{"compound": "TiNbCo3Al3", "space_group": "R-3m", "method": "DFT-PBEsol", "volume per atom [Å³ per atom]": 13.2}
{"compound": "Ti2Ta2NbCo5", "space_group": "P4/mmm", "method": "DFT-PBEsol", "remark": "doubtful", "longest Co–neighbour distance in the first coordination sphere [angstrom]": 3.017}
{"compound": "HfSi3O8", "space_group": "P-4m2", "system": "external pressure of 12 GPa", "method": "DFT-PBE", "cell parameter a [angstrom]": 3.567, "cell length c [angstrom]": 9.089, "theoretical density [g/cm^3]": 5.610, "mean nearest-neighbour distance [angstrom]": 1.771}
{"compound": "rutile GeO2", "method": "PBE+D3(BJ)", "volume per atom [Å³ per atom]": 9.7, "lab value": "volume 9.26 Å³/atom (diffraction)"}
{"compound": "Hf5Nb3", "space_group": "Pm", "system": "external pressure of 10 GPa", "method": "PET-MAD-S 1.6 (machine-learned potential)", "volume per atom [Å³ per atom]": 19.0}
{"compound": "ordered SrHf0.5Ti0.5O3", "space_group": "Pmm2", "system": "ε_biax = -3% in the (001) plane", "method": "DFT-r2SCAN", "cell parameter a [angstrom]": 3.905, "b-axis lattice constant [angstrom]": 7.731, "cell length c [angstrom]": 4.205, "theoretical density [g/cm^3]": 6.509, "mean nearest-neighbour distance [angstrom]": 2.058, "shortest bond length from Sr to its first coordination sphere [angstrom]": 2.630}
{"compound": "La3Si2", "space_group": "P4/mbm", "system": "ε_biax = -0.8% in the (001) plane", "method": "DFT (LDA)", "DOS within ~0.2 eV of EF [states/eV per atom]": 1.114, "total energy per atom referenced to zero strain [meV per atom]": 1.297, "mean in-plane normal stress in the tension-positive convention [GPa]": -1.020}
{"compound": "AuAgTe4", "space_group": "P2/c", "method": "MACE-MPA-0 (machine-learned potential)", "volume per atom [Å³ per atom]": 29.6, "lab value": "volume 27.81 Å³/atom (diffraction)"}
{"compound": "ordered In0.5Ga0.5As", "space_group": "P-4m2", "system": "with the lattice vectors of InGaP2", "method": "DFT-PBE", "remark": "without LO-TO splitting", "highest Γ-point phonon frequency [cm⁻¹]": 274}
{"compound": "Ta2VN3", "space_group": "P-6", "system": "ε_biax = -1.5% in the (0001) plane", "method": "DFT-PBE", "volume per atom [Å³ per atom]": 10.6}
{"compound": "Zr4Co7Ge6", "space_group": "Im-3m", "system": "-0.5% uniaxial strain along [110]", "method": "DFT-PBE", "DOS within ~0.4 eV of EF [states/eV per atom]": 0.544, "total energy per atom referenced to zero strain [meV per atom]": 0.314, "uniaxial stress σ (positive in tension) [GPa]": -1.339}
{"compound": "PtCo2Ni", "space_group": "P4/mmm", "method": "SCAN", "theoretical E_gap [eV]": 0.00}
{"compound": "HgTe", "space_group": "F-43m", "system": "+1.6% uniaxial strain along [110], other dimensions held", "method": "DFT (LDA)", "remark": "without LO-TO splitting", "highest Γ-point phonon frequency [cm⁻¹]": 115, "lab value": "HgTe (zinc blende, F-43m): highest zone-centre phonon 116 cm⁻¹ (film, 1.5 K, resonant Raman scattering)"}
{"compound": "GaBP2", "space_group": "P-3m1", "method": "r²SCAN+rVV10", "DOS within ~0.2 eV of EF [states/eV per atom]": 0.280}
{"compound": "cubic Laves phase HfW2", "method": "vdW-DF-cx", "theoretical E_gap [eV]": 0.00}
{"compound": "YSc2InN4", "space_group": "I4/mmm", "system": "shear strain of +6.75% between the [110] and [001] directions", "method": "PET-MAD-S 1.6+D3(BJ) (machine-learned potential)", "remark": "without LO-TO splitting", "highest Γ-point phonon frequency [cm⁻¹]": 537}
{"compound": "RuNiSi", "space_group": "F-43m", "system": "with the lattice vectors of CoNiSi", "method": "DFT-PBEsol", "mean nearest-neighbour distance [angstrom]": 2.291, "avg. NN distance at the Ru site (4 neighbors) [angstrom]": 2.291}
{"compound": "FeSn2", "space_group": "Fmmm", "system": "under uniaxial strain of +2% in the [001] direction", "method": "SevenNet-0 (machine-learned potential)", "total energy per atom referenced to zero strain [meV per atom]": 1.994, "uniaxial stress σ (positive in tension) [GPa]": 1.752}
{"compound": "ThSi", "space_group": "P6_3/mmc", "system": "under uniaxial strain of -3% in the [0001] direction", "method": "PET-OMat-S (machine-learned potential)", "lowest zone-center optical phonon frequency (negative if imaginary) [cm⁻¹]": 52.05}
{"compound": "Sn3In", "space_group": "Pm-3m", "method": "WC", "remark": "doubtful", "DOS within ~0.2 eV of EF [states/eV per atom]": 0.691, "mean Fermi velocity ⟨vF⟩ [10⁵ m/s]": 7.164}
{"compound": "Nb2WRuO8", "space_group": "Cmm2", "method": "vdW-DF-cx", "remark": "doubtful: it includes the strain energy of another functional's geometry", "formation enthalpy [eV per atom]": -2.26}
{"compound": "ordered IrNi3Ge0.5Si1.5", "space_group": "Pm", "method": "PET-OMat-S (machine-learned potential)", "volume per atom [Å³ per atom]": 12.1}
{"compound": "ReTe2", "space_group": "Pa-3", "method": "PW91", "remark": "doubtful: it includes the strain energy of another functional's geometry", "energy difference ΔE with respect to the trigonal prismatic 2H phase [meV per atom]": 59.43}
{"compound": "ZrTe5", "system": "2D sheet, biaxially strained in plane by +1.5%", "method": "MACE-MPA-0 (machine-learned potential)", "total energy per atom referenced to zero strain [meV per atom]": 4.708, "average in-plane stress σ2D (+ tensile, − compressive) [N/m]": 1.041}